DFT results

Within r2SCAN+rVV10, TiAu₂CuSe₄ in P4̄2m is found to have a formation energy per atom of -0.5 eV/atom.
Mo₁₀P₇ in P6̄ (treated as non-magnetic) was studied in r2SCAN+rVV10, where its crystallographic density D_x equals 8.07 g cm⁻³, its E_coh equals 5.54 eV/atom and its density of states at the Fermi level equals 0.457 per eV per atom.
Within r2SCAN+rVV10, Ti₂OSe₂ in P4/mmm is found to have a net magnetic moment μ of 0.0 μ_B/atom.
BiPt₅La₂ in P3̄m1 was studied in r²SCAN, where its B_0 equals 73 GPa.
MoTaBa₂O₆ in Fm3̄m was studied in r²SCAN, where its μ_0M_s equals 0.00 T.
Within r2SCAN+rVV10, AsF in P1 is found to have a formation energy per atom of -1.5 eV/atom.
Within r2SCAN+rVV10, (O2)Al2F7 in P-1 is found to have a calculated E_g (direct) of 1.12 eV.
Within r²SCAN, CoYC in P4/mmm is found to have a net magnetic moment μ of 0.0 μ_B/atom.
AsP in P213 was studied in HSE06, where its calculated E_g equals 1.7 eV. In the lab, AsP (alloy, Cmce) shows a band gap of 0.23 eV (FTIR absorption).
AlLaCa₃As₄ in Pcca was studied in r²SCAN, where its crystallographic density D_x equals 4.12 g cm⁻³, its ΔE vs. competing phases equals 27 meV/atom and its E_coh equals 4.17 eV/atom.
GaFe₂Sm₆ in Immm was studied in r²SCAN, where its V/N equals 27 Å³/atom.
Be₄Ge₅Sb₆Te in F4̄3m was studied in r²SCAN, where its formation energy per atom equals -0.1 eV/atom.
Within r2SCAN+rVV10, YB₃O₆ in P1 is found to have a formation energy per atom of -3.0 eV/atom.
LaAl3Te6 in P6422 was studied in r2SCAN+rVV10, where its V/N equals 34 Å³/atom.
Within r²SCAN, YCoRu in Imma is found to have a B_0 of 134 GPa.
Within r²SCAN, Tc₃TaO₁₂ in Im3̄m is found to have a crystallographic density D_x of 5.15 g cm⁻³, a ΔE vs. competing phases of 85 meV/atom, an E_coh of 5.49 eV/atom and a density of states at the Fermi level of 0.21 per eV per atom.
Within PBEsol, Os₄Ru₄VTi₃Ge₄ in P4̄3m is found to have a G of 127 GPa and a modulus of elasticity of 329 GPa.
Within r²SCAN, a (113)-oriented surface of AlCo₄Fe₂Ge in P4/mmm is found to have a specific surface energy of 2.5 J/m2.
ScLa₃Ge₃ in Cc was studied in r²SCAN, where its V/N equals 27 Å³/atom.
Within r²SCAN, V₂IrO₆ in Cmmm is found to have a V/N of 10 Å³/atom.
Within r²SCAN, CrS in P2₁/c is found to have a G of 38 GPa and a modulus of elasticity of 98 GPa.
Within r2SCAN+rVV10, Bi₃Ag in P1̄ is found to have a V/N of 31 Å³/atom.
Within r²SCAN, W₃Nb₆La₂Te₃O₃₆ in P3̄m1 is found to have a formation energy per atom of -2.3 eV/atom.
A (100)-oriented surface of Th₂Cr₂LaN₆ in I4/mmm was studied in PBEsol, where its electron work function equals 3.2 eV.
Be₁₆Pd₁₅Mo in Fm3̄m was studied in PBEsol, where its formation energy per atom equals -0.6 eV/atom.
Hg3BeS4 in I-42m was studied in r2SCAN+rVV10, where its crystallographic density D_x equals 6.95 g cm⁻³, its ΔE vs. competing phases equals 52 meV/atom and its E_coh equals 2.74 eV/atom.
Within r²SCAN, TiSrO in P2/c is found to have a formation energy per atom of -1.9 eV/atom.
V4SiO10 in P42/m was studied in r2SCAN+U, where its crystallographic density D_x equals 4.62 g cm⁻³ and its ΔE vs. competing phases equals 63 meV/atom.
Within r2SCAN+U, MnBaO₂ in Pnma is found to have a largest atom-resolved magnetic moment of 3.75 μ_B, a μ_0M_s of 0.00 T and a magnetic energy difference ΔE = E_other − E_FM (lowest-energy other order) of -202 meV per magnetic atom.
NiLuO₂ in P2₁/m was studied in r2SCAN+U, where its formation energy per atom equals -2.5 eV/atom.
The (110) surface of K16LiV8Mn7H48 in Fm-3m was studied in r2SCAN+rVV10, where its specific surface energy equals 0.8 J/m2.
Ga₂Ni₂Cr in P4/nmm was studied in r²SCAN, where its formation energy per atom equals -0.3 eV/atom.